Calculated properties

MACE-MPA-0 (machine-learned potential) run on HfMnCoPt (Pmmm) finished: cell volume per atom = 14.8 Å^3/atom
HSE06+D3(BJ) run on TaMoS₂Se₂ (R3m, rhombohedral) (remark: doubtful: it includes the strain energy of another functional's geometry) finished: formation enthalpy = -0.97 eV per atom
HISS run on UAu₂ intermetallic (P6/mmm, hexagonal) (remark: not the ground state; doubtful: it relaxed to a cell whose proportions differ from the given one's by over 8%) finished: magnetic moment = 0.77 μB per atom
HSE06+D3 run on C₈H₂₀Cu₂I₂N₄S₄ (P1̄, triclinic), +1.5% biaxial strain parallel to (010), zero out-of-plane strain finished: mean nearest-neighbour (NN) spacing = 1.287 Å, shortest N–neighbor distance in the first coordination shell = 1.008 Å, maximum distance from N to its first-shell neighbors = 1.017 Å
HSE run on titanium aluminum carbide (Ti₂AlC) (R3m, rhombohedral) finished: computed energy band gap = 0.00 eV; vs measured: Ti2AlC (MAX phase, P63/mmc): band gap 0 eV (a metal, no gap)
GGA-PBEsol run on CuMoSe4 (P-1) (remark: doubtful) finished: density of electronic states g(E) within roughly 0.4 eV on either side of the Fermi level = 0.533 states/eV per atom
HSE run on Y₂C (diyttrium carbide) (R3̄m, rhombohedral) finished: density of electronic states g(E) within roughly 0.2 eV on either side of the Fermi level = 0.567 states/eV per atom, avg. Fermi velocity v_F = 2.236 10⁵ m/s, Hill shear modulus = 36.81 GPa, isotropic Young's modulus in the Voigt–Reuss–Hill (VRH) scheme = 93.76 GPa, C11 = 163.4 GPa, C12 = 44.72 GPa
HSE06+D3 run on C6H6Br2N2O (P-1), on the lattice of C6H6I2N2O finished: computed smallest direct gap = 4.085 eV
PBEsol+D3(BJ)-ATM run on 1T-NbTe2 (P-3m1), -2.4% uniaxial strain along [11-20] finished: computed energy band gap = 0.00 eV; vs measured: unstrained NbTe2 (C2/m): band gap 0 eV (a metal, no gap)
HSE run on CaIn2Sb (P4/mmm), on the lattice of CaIn2Bi finished: density of electronic states g(E) within roughly 0.2 eV on either side of the Fermi level = 0.377 states/eV per atom
revTPSS run on lanthanum antimonide (La₂Sb) (I4/mmm, tetragonal) finished: formation enthalpy = -0.97 eV per atom; vs measured: formation enthalpy -1.015 eV/atom (300 K, direct-reaction isoperibol calorimetry)
r²SCAN run on K₂PbCl₄ (potassium tetrachloroplumbate(II)) (C2/m, monoclinic), in the unit cell of Rb₂PbCl₄ finished: computed energy band gap = 3.68 eV
GGA-PBEsol run on Cd₇ZnS₇Se (R3m, rhombohedral) finished: computed smallest direct gap = 0.998 eV
r²SCAN run on CsCl-type ruthenium monosilicide finished: cell volume per atom = 12.4 Å^3/atom
HSE run on KCO2H (Cmcm), -1% biaxial strain in the (100) plane finished: maximum distance from K to its first-shell neighbors = 3.513 Å, out-of-plane strain ε_⊥ for the (100) orientation = 0.600 %
PET-OMat-S (machine-learned potential) run on RuCo₂CuAl₄ intermetallic (I4/mmm, tetragonal) finished: formation enthalpy = -0.54 eV per atom